Calculated properties

orthorhombic Zr3ZnO [Cmcm] was studied in DFT-r2SCAN, where its average volume per atom equals 17 Å^3/atom. Within MACE-MPA-0 (machine-learned potential), orthorhombic Zr2Sn [Pnma] is found to have an average volume per atom of 23 Å^3/atom. Within r2SCAN+SOC, monoclinic zirconium digermanide [P21/m] is found to have an average volume per atom of 18 Å^3/atom. In the lab, ZrGe2 (Cmcm) shows a volume of 17.78 Å³/atom (diffraction). Sr3Cu2In4 [C2/m] was studied in DFT-r2SCAN, where its average volume per atom equals 27 Å^3/atom. Within DFT-PBEsol, monoclinic Cu3ScIn2O6 [C2/m] is found to have an average volume per atom of 13 Å^3/atom. monoclinic NbMoAs2 [Pc] was studied in optPBE-vdW, where its average volume per atom equals 17 Å^3/atom. trigonal Sr2CdO3 [P-3m1] was studied in DFT-HSE06, where its average volume per atom equals 16 Å^3/atom. Ag5In4 [P-1] was studied in DFT-PBEsol, where its average volume per atom equals 19 Å^3/atom.